compound & space group & system & observed & functional & remark & result \\
\hline
As1 Nb3 P2 & C2 & - & - & PBEsol & without LO-TO splitting & highest phonon wavenumber at q = 0 (without LO–TO splitting) 404 cm^-1 \\
As1 Nb1 Si1 & P4/nmm & - & - & r2SCAN & - & ΔHf -0.65 eV per atom \\
TaNbV2N4 & Pm & -1.5% uniaxial strain along [100] & - & PET-OMat-S (machine-learned potential) & - & strain energy 4.059 meV/atom; axial stress under uniaxial loading (tensile positive) -8.682 GPa \\
Pb₂ZrHfO₆ (lead zirconium hafnium oxide) & Fm3̄m & - & - & r2SCAN & doubtful & direction-averaged hole mass mh (harmonic mean) 0.748 mₑ \\
Ti-W-Nb-Ru compound Ti₂WNbRu₄ & Pmmm & - & - & PBE & - & density of states within about 0.2 eV of the Fermi energy 0.871 states/eV per atom; modulus of rigidity (Hill average) 94.29 GPa; Young's modulus (Voigt–Reuss–Hill average) 250.2 GPa \\
Sc2TeSe & P3m1 & - & - & r2SCAN & doubtful: it includes the strain energy of another functional's geometry & ΔHf -1.40 eV per atom \\
TaWSi₄ (tantalum tungsten silicide) & C2/m & - & - & r2SCAN & - & density of states within about 0.2 eV of the Fermi energy 0.226 states/eV per atom \\
SrPbTi₂O₆ (strontium lead titanium oxide) & P4/mmm & -1% (001) biaxial strain & - & PBEsol & - & direction-averaged hole mass mh (harmonic mean) 0.775 mₑ \\
Fe & Fm3̄m & - & Fe (Im-3m): volume 11.78 Å³/atom (diffraction) & r2SCAN & doubtful & atomic volume 9.9 Å^3/atom \\
chalcopyrite ZnSnAs2 & I-42d & - & volume 25.04 Å³/atom (diffraction) & PBE+D3 & - & atomic volume 25.4 Å^3/atom \\
Heusler Co₂FeSi & - & - & ordered moment 2.6 μB (L2_1 full Heusler, for Fe, 300 K, XMCD at L2) & LDA & - & ⟨vF⟩ 2.078 10⁵ m/s; spin polarisation near the Fermi level -65.76 %; largest local spin magnetic moment μ_spin 2.471 μ_B \\
Ba2HfS4 & I4/mmm & - & - & PET-MAD-S 1.6 (machine-learned potential) & - & atomic volume 27.6 Å^3/atom \\
C3 Si2 Zr1 & P3m1 & - & - & PET-MAD-S 1.6 (machine-learned potential) & - & wavenumber of the lowest-lying optical phonon at the Brillouin zone centre (negative if imaginary) 34.71 cm^-1 \\
bcc Ta & - & - & volume 18.01 Å³/atom (diffraction) & PBE & - & atomic volume 18.3 Å^3/atom \\
Cl1 Cs1 I2 Pb1 & Pmmm & at 1 GPa & - & PBE & - & atomic volume 43.0 Å^3/atom \\
Co-Ni-Cu compound Co₃Ni₄Cu₃ & P3m1 & (0001) in-plane biaxial strain of -3%, no out-of-plane cell relaxation & - & r2SCAN & - & density of states within about 0.2 eV of the Fermi energy 0.698 states/eV per atom; spin polarisation near the Fermi level -57.74 %; largest local spin magnetic moment μ_spin 1.972 μ_B \\
ordered Ge₀.₂₅Si₀.₇₅O₂ & C2 & -2.4% (100) biaxial strain & - & rigid-ion Morse (force field) & - & atomic volume 13.8 Å^3/atom \\
RuCoPtSi₆ (ruthenium cobalt platinum silicide) & P3m1 & - & - & PET-OMat-S (machine-learned potential) & - & atomic volume 14.8 Å^3/atom \\
ordered Hf₀.₂₅Ti₀.₇₅O₂ & Immm & - & - & HSE06 & - & calculated direct gap Eg,dir 3.727 eV \\
O6 Pb1 Si2 Sr1 & P4/mmm & - & - & r2SCAN & - & conduction-band effective mass 0.30 mₑ \\
Y-Fe-Al compound Y₃Fe₆Al₂ & Im3̄m & - & - & PBE & - & atomic volume 16.6 Å^3/atom \\
ordered In₀.₅Ga₀.₅P & P3m1 & -1.2% (0001) biaxial strain & - & PBEsol & - & strain energy 3.417 meV/atom; mean in-plane stress σ∥ (positive = tensile) -1.974 GPa \\
CsCuO (cesium copper oxide) & Cmcm & - & - & rSCAN & doubtful: it includes the strain energy of another functional's geometry & ΔHf -1.06 eV per atom \\
TaNbO5 & Pmn21 & -1.5% biaxial strain in the (001) plane & - & PBEsol & - & calculated direct gap Eg,dir 2.594 eV \\